Computed values

In2AlP2As in I-4m2, biaxial ε_∥ = +0.8%, (001) plane
functional: M06-SX
computed smallest direct gap: 1.801 eV

Ca2Al2Se5 in Ima2
functional: r2SCAN meta-GGA
computed smallest direct gap: 1.200 eV

lithium silver fluoride LiAgF2 in R-3m
functional: rSCAN
computed smallest direct gap: 3.585 eV

Ba3In2As3P in C2, 4 GPa
functional: HISS
computed smallest direct gap: 1.774 eV

RbC2N2Br in C2/m, -2.25% equibiaxial strain in (001), other strain components zero
functional: GW (G0W0 from HSE06)
computed smallest direct gap: 8.794 eV

FrAgCu2Se2 in C2/m, +2% biaxial strain in the (010) plane, other dimensions held
functional: PBEsol+SOC
computed smallest direct gap: 1.614 eV

CdHgTe2 in I-42d
functional: HSE06 hybrid DFT
computed smallest direct gap: 0.691 eV

BaGeAs2O8 in C2/m, -3% equibiaxial strain in (001), other strain components zero
functional: HSE12s
computed smallest direct gap: 5.766 eV

InGa3Te3S in P3m1, 1 GPa
functional: DD-PBE0
computed smallest direct gap: 1.137 eV

hafnium niobium selenide HfNb3Se6 in R-3
functional: r2SCAN meta-GGA
computed smallest direct gap: 0.777 eV

Hg2Ge2P3As in C2
functional: r2SCAN meta-GGA
remark: doubtful: the gap is so narrow that the bands may be crossed or inverted
computed smallest direct gap: 0.091 eV

RbO2Cl in Cmcm, +1.8% [001]/[100] shear strain
functional: HSE06 hybrid DFT
computed smallest direct gap: 4.795 eV

Ga2AlP2As in I-4m2, 3 GPa
functional: B3PW91
computed smallest direct gap: 2.723 eV

In3Al2P3As2 in R3m, 1.5 GPa
functional: MS0
computed smallest direct gap: 1.204 eV

NaAlSe2O8 in C2/m
functional: DD-r2SCANH
computed smallest direct gap: 7.932 eV

ZnO2 (zinc dioxide) in Pa-3, biaxial ε_∥ = +2%, (001) plane
functional: RS-DDH
computed smallest direct gap: 5.428 eV

CdZnSe2 in Pmn21
functional: HSE03
computed smallest direct gap: 1.640 eV
measured: CdZnSe2 (alloy, F-43m): band gap = 2.1 eV (experimental value quoted from Adachi's 2009 compilation)

B2NP in P-4m2, at 6 GPa
functional: HSE06 hybrid DFT
computed smallest direct gap: 2.183 eV

CuIn3As2Se2 in P-4m2
functional: HSE06 hybrid DFT
computed smallest direct gap: 0.451 eV

cesium strontium phosphide CsSrP in P4/nmm
functional: HSE06 hybrid DFT
computed smallest direct gap: 1.988 eV

Ga2Al2P3Sb in P3m1
functional: HSE06 hybrid DFT
computed smallest direct gap: 0.513 eV
directionally averaged hole effective mass (harmonic mean): 0.210 m_0
polycrystalline shear modulus in the Voigt-Reuss-Hill approximation: 46.19 GPa
E_Hill: 115.7 GPa
elastic constant C11: 145.9 GPa
elastic constant C12: 49.19 GPa

BaMgAg2V2O8 in P-3
functional: r2SCAN meta-GGA
computed smallest direct gap: 3.264 eV

beryllium zinc sulfide BeZnS2 in P-4m2, uniaxial strain ∥ [001]: -1.5%
functional: DD-r2SCANH
computed smallest direct gap: 4.647 eV

Cs2PbBrI3 in Immm, biaxial ε_∥ = +1.6%, (001) plane
functional: HSE06 hybrid DFT
computed smallest direct gap: 2.553 eV